DFT results

When Zn3Pb (Pm-3m) is calculated with RPBE, the theoretical band gap is 0.00 eV. When a neutral Ni(Co) center in CoNiCu (I4mm) (27-site supercell, all Δμ = 0 relative to the elemental phases) is calculated with DFT-PBEsol, the formation energy is -0.11 eV. We ran r²SCAN+D3(BJ) on LiOH (P4/nmm) and found that its volume is 8.3 Å³/atom. As measured, it has a volume of 9.08 Å³/atom (diffraction). We ran HSEsol on a P(O) center in rock-salt CdO (1 out of 16) (remark: doubtful) and found that its net spin moment of the cell is 0.250 μB and its largest spin moment on one atom is 0.044 μB. We ran DFT-PBEsol on a neutral P(S) center (site 2 of 3) in TiP2S6 (Fdd2) (36-atom supercell) and found that its largest shift of a host atom is 0.142 Å. When Sc3S2N (Immm) is calculated with DFT-PBE, the density of states within about 0.4 eV of the Fermi level is 0.425 states/eV per atom, the Drude plasma energy (mean over directions) is 4.656 eV, the resistivity times mean free path, ρλ (mean over directions) is 12.94 10⁻¹⁶ Ω m² and the energy of mixing from ScS and ScN in the Fm-3m structure is 75.67 meV/atom. We ran PBE+D3(BJ) on the (0 0 1) facet of Ruddlesden-Popper Ba2PbO4 (I4/mmm) (d_slab = 13.3 Å) and found that its electron affinity is 2.42 eV. We ran PBE+D3(BJ) on a substitutional vanadium impurity at the W site in rhombohedral WS2 (V doping level: 8.33%) and found that its lattice constant a is 3.161 Å, its lattice constant c is 17.84 Å, its mean distance from the doped site to its 6 nearest neighbours is 2.352 Å and its change in volume per atom is -1.164 %. We ran DFT-PBE on an As(S) center in a sheet of TiSSe (1 out of 12) (remark: doubtful: it includes the strain energy of another functional's geometry) and found that its substitution energy is 1.94 eV. We ran DFT-PBE on V4GaS8 (F-43m) and found that its lattice constant a is 9.752 Å, its density is 3.796 g/cm³, its mean distance to the nearest neighbour is 2.313 Å and its shortest distance between two atoms is 2.311 Å. In experiments on it, a = 9.661 Å (300 K, X-ray powder diffraction). When a neutral S-on-Se antisite in Cd2SSe (R3m) (28-atom cell, from the pure elements) is calculated with DFT-PBE (remark: doubtful: it includes the strain energy of another functional's geometry), the formation energy is -0.30 eV. We ran DFT-PBE on a Ti(W) center in WMoN2 (P6_3/mmc) (1 out of 8) and found that its lattice constant a is 2.857 Å, its lattice constant c is 11.49 Å, its mean distance from the doped site to its 6 nearest neighbours is 2.199 Å and its change in volume per atom is -0.406 %. We ran r²SCAN+rVV10 on a sheet of ZrSeTe (P3m1) (layer count 1) and found that its electron affinity is 4.90 eV. We ran r²SCAN+rVV10 on TaAsP (C2/m) and found that its density of states within about 0.2 eV of the Fermi level is 0.084 states/eV per atom. We ran DFT-PBE on the (111) surface of L12 Fe3Pt (Pm-3m) (6.5 Å film) and found that its density of states within about 0.2 eV of the Fermi level is 1.295 states/eV per atom, its spin polarisation near the Fermi level is -75.17 % and its largest spin moment on one atom is 2.863 μB. When Co3Pd (Pmmm) is calculated with MEAM (force field), the lowest optical phonon at the zone centre (negative if imaginary) is 132.2 cm⁻¹.